{"compound": "CuZn2GaSe4", "space_group": "R3m", "method": "DFT (LDA)", "density of electronic states g(E) within roughly 0.4 eV on either side of the Fermi level [states/eV per atom]": 0.205}
{"compound": "La5Si2Sb", "space_group": "Fmmm", "method": "vdW-DF3-opt1", "remark": "doubtful: the cells may differ in a second way, such as a distortion that only some of them made, so their differences needn't come from the stated change", "density of electronic states g(E) within roughly 0.4 eV on either side of the Fermi level [states/eV per atom]": 1.194}
{"compound": "Nb4W3", "space_group": "C2/m", "method": "DFT-r2SCAN", "density of electronic states g(E) within roughly 0.4 eV on either side of the Fermi level [states/eV per atom]": 0.757}
{"compound": "CrCuAl2", "space_group": "P4/mmm", "method": "DFT-PBEsol", "density of electronic states g(E) within roughly 0.4 eV on either side of the Fermi level [states/eV per atom]": 0.543, "spin polarization near EF [%]": 6.90, "maximum spin magnetic moment on a single atom [μ_B]": 1.270}
{"compound": "ZnVAlO4", "space_group": "Imma", "system": "Mn replacing vanadium, substitution level 1/4", "method": "DFT-r2SCAN", "density of electronic states g(E) within roughly 0.4 eV on either side of the Fermi level [states/eV per atom]": 0.169, "spin polarization near EF [%]": 99.99, "M_tot per cell [μ_B]": 10, "maximum spin magnetic moment on a single atom [μ_B]": 3.491}
{"compound": "Ca2MgCu4Si3", "space_group": "C222", "system": "Ti substituting for Ca, 1 in 6", "method": "r2SCAN+SOC", "density of electronic states g(E) within roughly 0.4 eV on either side of the Fermi level [states/eV per atom]": 0.417}
{"compound": "Au3Ag2Bi3", "space_group": "P6_3/mcm", "system": "neutral Au on the Ag site, periodic cell with 32 atoms", "method": "r2SCAN+SOC", "density of electronic states g(E) within roughly 0.4 eV on either side of the Fermi level [states/eV per atom]": 0.373}
{"compound": "CrAu8Ag2", "space_group": "P-1", "method": "rMS-RPBEl", "remark": "not the ground state", "density of electronic states g(E) within roughly 0.4 eV on either side of the Fermi level [states/eV per atom]": 0.352, "spin polarization near EF [%]": 17.07, "maximum spin magnetic moment on a single atom [μ_B]": 3.810}
{"compound": "Ti4InC2P", "space_group": "P-6m2", "method": "DFT-HSE06", "density of electronic states g(E) within roughly 0.4 eV on either side of the Fermi level [states/eV per atom]": 0.362}
{"compound": "Cu5Al4", "space_group": "I4/mmm", "system": "Pd replacing Cu (next to 4 Al and 8 Cu), substitution level 1/15", "method": "DFT-PBEsol", "density of electronic states g(E) within roughly 0.4 eV on either side of the Fermi level [states/eV per atom]": 0.270}
{"compound": "MgV2O4", "space_group": "I4_1/amd", "method": "DFT-PBEsol", "density of electronic states g(E) within roughly 0.4 eV on either side of the Fermi level [states/eV per atom]": 0.647, "maximum spin magnetic moment on a single atom [μ_B]": 1.361, "measured": "ordered moment 0.7 μB (for V, neutron diffraction)"}
{"compound": "Ti3VCN3", "space_group": "R3m", "system": "P replacing N (site 2 of 3), substitution level 1/12", "method": "DFT-r2SCAN", "density of electronic states g(E) within roughly 0.4 eV on either side of the Fermi level [states/eV per atom]": 0.391}
{"compound": "ScIr2In", "space_group": "Fm-3m", "system": "neutral In vacancy, periodic cell with 32 atoms", "method": "r2SCAN+SOC", "remark": "doubtful: the average over energy may be far from the value at the Fermi level itself, and can even change the other way", "density of electronic states g(E) within roughly 0.4 eV on either side of the Fermi level [states/eV per atom]": 0.285}
{"compound": "BaAu4In6", "space_group": "P-6m2", "method": "r2SCAN+rVV10+SOC", "remark": "doubtful", "density of electronic states g(E) within roughly 0.4 eV on either side of the Fermi level [states/eV per atom]": 0.362}
{"compound": "NiCu3Al2", "space_group": "P3m1", "system": "Zn replacing Al (site 1 of 4), 25% Zn substitution", "method": "DFT (LDA)", "density of electronic states g(E) within roughly 0.4 eV on either side of the Fermi level [states/eV per atom]": 0.508, "M_tot per cell [μ_B]": 0.001, "maximum spin magnetic moment on a single atom [μ_B]": 0.001}
{"compound": "Y4FeZn3", "space_group": "P4/mmm", "system": "neutral Zn-on-Y antisite (8-fold site), 32-atom cell", "method": "DFT (LDA)", "density of electronic states g(E) within roughly 0.4 eV on either side of the Fermi level [states/eV per atom]": 1.054, "spin polarization near EF [%]": -32.26, "maximum spin magnetic moment on a single atom [μ_B]": 1.916}
{"compound": "ZnNi2Se4", "space_group": "I4_1/amd", "system": "In replacing Zn, substitution level 1/4", "method": "DFT-PBEsol", "density of electronic states g(E) within roughly 0.4 eV on either side of the Fermi level [states/eV per atom]": 0.598}
{"compound": "Ta2Nb3Ru", "space_group": "Cmmm", "method": "DFT-r2SCAN", "density of electronic states g(E) within roughly 0.4 eV on either side of the Fermi level [states/eV per atom]": 0.735}
{"compound": "Zr4AlC3", "space_group": "P6_3/mmc", "system": "neutral C vacancy (site 1 of 2), periodic cell with 48 atoms", "method": "DFT-PBEsol", "density of electronic states g(E) within roughly 0.4 eV on either side of the Fermi level [states/eV per atom]": 0.327}
{"compound": "ScNi4As2", "space_group": "P4_2/mnm", "method": "DFT-PBEsol", "density of electronic states g(E) within roughly 0.4 eV on either side of the Fermi level [states/eV per atom]": 0.722}
{"compound": "Ca3La2", "space_group": "R-3m", "system": "neutral Ca vacancy (next to 9 Ca and 3 La), periodic cell with 35 atoms", "method": "DFT-r2SCAN", "density of electronic states g(E) within roughly 0.4 eV on either side of the Fermi level [states/eV per atom]": 1.300}
{"compound": "ZrPS", "space_group": "C2/m", "system": "neutral N interstitial, 30-atom cell", "method": "DFT-PBEsol", "density of electronic states g(E) within roughly 0.4 eV on either side of the Fermi level [states/eV per atom]": 0.163}
{"compound": "La3Zn2Sn2", "space_group": "Immm", "system": "neutral La vacancy (7-fold site), periodic cell with 35 atoms", "method": "DFT-PBEsol", "density of electronic states g(E) within roughly 0.4 eV on either side of the Fermi level [states/eV per atom]": 0.852}
{"compound": "Ti2Nb2Ge7Si", "space_group": "C2", "system": "neutral Ge-on-Nb antisite (next to 9 Ge and 1 Si), 24-atom cell", "method": "DFT-r2SCAN", "density of electronic states g(E) within roughly 0.4 eV on either side of the Fermi level [states/eV per atom]": 0.360}